First-principles data

1. Be4B (P4/nmm): GGA-PBE elastic constant C33 311 GPa, elastic constant C44 172 GPa, elastic constant C66 108 GPa
2. YCu2 (Imma): SCAN elastic constant C33 126 GPa, elastic constant C44 15.1 GPa, elastic constant C66 11.9 GPa
3. alpha-MoSi2 (I4/mmm): BEEF-vdW elastic constant C33 501 GPa, elastic constant C44 197 GPa, elastic constant C66 194 GPa [expt.: C33 = 514 GPa (C11b, single crystal, 0 K values), C44 = 207 GPa (C11b, single crystal, 0 K values), C66 = 193.6 GPa]
4. Fe3Al (Fm-3m): revPBE elastic constant C33 161 GPa, elastic constant C44 132 GPa, elastic constant C66 132 GPa [expt.: C44 = 138 GPa (sound velocities)]
5. rock-salt NaCl (Fm-3m): vdW-DF2 elastic constant C33 55.3 GPa, elastic constant C44 13.2 GPa, elastic constant C66 13.2 GPa [expt.: C44 = 12.7 GPa (rock-salt, single crystal, bending and twisting rods), C66 = 12.8 GPa (single crystal)]
6. hauerite (MnS2) (Pa-3): B3LYP elastic constant C33 102 GPa, elastic constant C44 35.7 GPa, elastic constant C66 35.7 GPa
7. body-centered cubic Nb: r²SCAN+D3 elastic constant C33 262 GPa, elastic constant C44 12.8 GPa, elastic constant C66 12.8 GPa [expt.: C44 = 28.7 GPa (bcc, 298 K)]
8. 211 MAX phase Nb2AlC: rev-vdW-DF2 elastic constant C33 298 GPa, elastic constant C44 142 GPa, elastic constant C66 112 GPa